DFT results

Measurements on Bi (R-3m) find a volume of 35.07 Å³/atom (78 K, diffraction).
Q: What does DFT (r2SCAN) give for simple cubic Bi?
A: The average volume per atom is 34.5 A^3/atom.

Q: What does rev-vdW-DF2 give for cubic perovskite CaMoO3 (Pm-3m) (at 2 GPa) (remark: doubtful)?
A: The electronic DOS in a window of about ±0.2 eV centered on the Fermi energy is 0.353 states/eV per atom.

Q: What does PET-OMat-S (machine-learned potential) give for Al3PAs2 (I-4m2)?
A: The average volume per atom is 22.6 A^3/atom.

Q: What does SevenNet-0 (machine-learned potential) give for PrNi2B2C (I4/mmm) (biaxial ε∥ = -1.2%, (110) plane)?
A: The strain energy Es is 3.137 meV/atom and the avg. in-plane stress (+ = tension) is -3.619 GPa.

Q: What does SevenNet-l3i5 (machine-learned potential) give for RuZr2N3 (P-3m1)?
A: The average volume per atom is 11.9 A^3/atom.

As measured, GeO2 (P42/mnm) has a volume of 9.20 Å³/atom (diffraction).
Q: What does DFT (PBEsol) give for tetragonal GeO2?
A: The average volume per atom is 9.4 A^3/atom.

Q: What does DFT (PBEsol) give for VTiSi (F-43m)?
A: The electronic DOS in a window of about ±0.2 eV centered on the Fermi energy is 1.089 states/eV per atom, the mean Fermi speed is 3.219 10⁵ m/s, the spin polarisation near the Fermi level is -29.84 % and the maximum local spin moment is 2.207 Bohr magnetons.

Task: estimate the DFT (PBE) result for MnFeB8 (P2/m) (ε_[001] = -2%, uniaxial).
Answer: average volume per atom 7.1 A^3/atom

Task: estimate the PET-OMAD-S (machine-learned potential) result for TiNbO4 (Cmmm).
Answer: average volume per atom 11.0 A^3/atom

In experiments on unstrained MnNi3 (Cu3Au type, Pm-3m), the saturation moment per atom is 1.1 μB (0 K, ordered).
Q: What does DFT (r2SCAN) give for MnNi3 (P4/mmm) (ε_[001] = +1.6%, uniaxial)?
A: The net magnetic moment μ is 0.00 μB per atom.

Task: estimate the DFT (PBE) result for Sc5In3N8 (Pmm2).
Answer: enthalpy of formation -1.04 eV per atom

Task: estimate the DFT (PBE) result for Li2SrTa2Se7 (I4/mmm).
Answer: enthalpy of formation -0.89 eV per atom

Q: What does revPBE give for FeO (I-4m2) (at 6 GPa)?
A: The net magnetic moment μ is 0.00 μB per atom.

Task: estimate the DFT (PBE) result for Al3PAsSb (P3m1) (at 2 GPa).
Answer: electron effective mass 0.34 m_0

Task: estimate the PET-OMat-S (machine-learned potential) result for Ti2NBr (P-6m2) (biaxial ε∥ = -2%, (0001) plane).
Answer: lowest optical phonon frequency at Γ (imaginary shown as negative) 179.9 1/cm

Task: estimate the SevenNet-0 (machine-learned potential) result for ZrSi2O6 (C222) (biaxial ε∥ = +1.2%, (001) plane).
Answer: strain energy Es 1.548 meV/atom and avg. in-plane stress (+ = tension) 1.198 GPa

Q: What does PET-OMat-S (machine-learned potential) give for Li2Y (Fd-3m)?
A: The G_VRH is 7.50 GPa, the E_VRH is 20.18 GPa, the elastic constant C11 is 30.03 GPa, the elastic constant C12 is 17.59 GPa, the elastic constant C44 is 8.50 GPa and the Poisson's ratio (Voigt–Reuss–Hill average) is 0.345.

Q: What does DFT (LDA) give for alpha-Zr (biaxial ε∥ = -2.4%, (0001) plane)?
A: The electronic DOS in a window of about ±0.2 eV centered on the Fermi energy is 1.081 states/eV per atom, the mean Fermi speed is 3.481 10⁵ m/s and the avg. in-plane stress (+ = tension) is -3.025 GPa.

Q: What does DFT (r2SCAN) give for LiTi2Cr6O13 (R-3)?
A: The net magnetic moment μ is 0.86 μB per atom.

Q: What does SevenNet-l3i5 (machine-learned potential) give for Sn7Si9 (R3m)?
A: The lowest optical phonon frequency at Γ (imaginary shown as negative) is 24.13 1/cm.

Q: What does DFT (PBE) give for Y2TaAsO8 (Cm)?
A: The calculated VBM–CBM gap is 2.57 eV.

Task: estimate the DFT (PBEsol) result for Na4Br3Cl (Pm-3m) (remark: without LO-TO splitting).
Answer: highest phonon wavenumber at q = 0 (without LO–TO splitting) 165 1/cm

Q: What does DFT (PBE) give for TiNbRu2 (Pmma)?
A: The average volume per atom is 15.3 A^3/atom.

Q: What does rev-vdW-DF2 give for orthorhombic GeS (biaxial ε∥ = +2.4%, (100) plane)?
A: The electron effective mass is 0.30 m_0.

In experiments on Sb2S3 (Pnma), the formation enthalpy is -36 kcal/mol, or -0.312 eV/atom (298 K).
Q: What does LAK give for Sb2S3 (Pnma) (remark: doubtful: it includes the strain energy of another functional's geometry)?
A: The enthalpy of formation is -0.27 eV per atom.

Task: estimate the SCAN result for Rb4PtPdF12 (R-3m).
Answer: electron effective mass 5.28 m_0

Q: What does PBE+D3(BJ) give for Ge4S5Se3 (Pm)?
A: The average volume per atom is 20.5 A^3/atom.

Q: What does DFT (PBEsol) give for LiAlPI (P63mc) (biaxial ε∥ = -2%, (0001) plane)?
A: The length of lattice vector a is 4.166 Å, the lattice constant c is 13.27 Å, the D_calc is 3.193 g/cm3, the ⟨dNN⟩ is 2.404 Å, the shortest bond length from Li to its first coordination sphere is 2.410 Å and the longest Li bond length in the first coordination shell is 2.410 Å.

Q: What does DFT (PBE) give for GeZrO4 (P-4m2) (on the lattice of HfZrO4)?
A: The calculated VBM–CBM gap is 0.21 eV.

Q: What does DFT (PBEsol) give for Sc3AlN4 (R-3m)?
A: The length of lattice vector a is 3.100 Å, the lattice constant c is 60.41 Å, the D_calc is 4.317 g/cm3, the ⟨dNN⟩ is 2.176 Å, the shortest bond length from Al to its first coordination sphere is 2.113 Å and the longest Al bond length in the first coordination shell is 2.115 Å.

Measurements on Zr3N4 (cubic Th3P4 type, I-43d) find a band gap of 1.6 eV (direct; spectroscopy combined with theory, soft X-ray spectroscopy).
Q: What does DFT (LDA) give for spinel Zr3N4?
A: The calculated smallest direct gap is 0.670 eV.

Task: estimate the SevenNet-l3i5 (machine-learned potential) result for CrMnAs2 (P-3m1).
Answer: elastic constant C44 69.51 GPa, Poisson's ratio (Voigt–Reuss–Hill average) 0.286, polycrystalline longitudinal elastic wave velocity vl 5.062 km/s, polycrystalline transverse sound velocity 2.769 km/s and elastic Debye temperature θD 362.4 K